First-principles data

[r²SCAN] Nb4VZn (space group Amm2): cell volume per atom = 16.6 Å^3/atom
[HSE06] AlGaCuTi (space group Pmmm): formation energy from the elements = -0.41 eV per atom
[r²SCAN+SOC] Pb2Y (space group P21/m): cell volume per atom = 28.4 Å^3/atom; vs expt.: Pb2Y (Cmcm): volume = 27.77 Å³/atom (diffraction)
[HSE06] Pd2Ta3 (space group I4/mmm), +1% biaxial strain in the (001) plane: density of states N(E) averaged over approximately E_F ± 0.2 eV = 0.539 states/eV per atom, average in-plane normal stress (+ tensile, − compressive) = 2.925 GPa